Computed values

NbMoO4, freestanding sheet
functional: optB88-vdW
electron work function: 7.8 eV

β-MnO2 (P42/mnm)
functional: PW91
remark: not the ground state
net spin moment: 1.0 μ_B/atom

beta-tin Si (I41/amd)
functional: RPBE
atomic volume: 16 Å³ per atom
experiment: Si (Fd-3m): volume 20.02 Å³/atom (diffraction)

Al2GeSiO7 (Cm), Sb substituting for Si, 1 in 4
functional: PBEsol
net μ_spin per cell: 1 Bohr magnetons
maximum local spin moment: 0.162 Bohr magnetons

CuGaSe2 (P3m1), Zn_Ga center, 1 out of 9
functional: PW91
remark: doubtful: it includes the strain energy of another functional's geometry
ΔE_sub: -0.4 eV

bcc In
functional: PET-MAD-S 1.6 (machine-learned potential)
single-crystal elastic constant C11: 28.28 GPa
single-crystal elastic constant C12: 37.74 GPa
single-crystal elastic constant C44: 3.83 GPa

TiVO4 (100) (P-421m), 9.2 Å slab
functional: PBE
mean NN distance: 1.830 Å
slab thickness d between the centres of the outermost atoms: 8.880 Å
shortest interatomic distance: 1.750 Å

ordered AlSe0.5S0.5 (R3m)
functional: CHGNet 0.3.0+D3(BJ) (machine-learned potential)
atomic volume: 22 Å³ per atom

OsPt4 (R-3m), neutral Os vacancy, 35-atom cell
functional: r2SCAN
near-Fermi-level density of states (DOS, window half-width ≈ 0.4 eV): 1.082 states/eV per atom

CdHgZn2S4 (P3m1), (11-20) surface, 5.9 Å film
functional: PBE
computed bandgap: 2.1 eV

WMoS3Se (P3m1), As_Se center, 1 out of 4
functional: r2SCAN
remark: doubtful: the moment doesn't fit the electron count, so bands are partly filled on this k-mesh
net μ_spin per cell: 0.611 Bohr magnetons
maximum local spin moment: 0.103 Bohr magnetons

ordered W0.5Mo0.5Se2 (C2/m), freestanding sheet, thickness of 2 layers
functional: HSE06@PBE
computed Eg (direct): 1.828 eV
experiment: bulk W0.5Mo0.5Se2 (alloy, P63/mmc): smallest direct gap 1.56 eV (optical absorption at room temperature)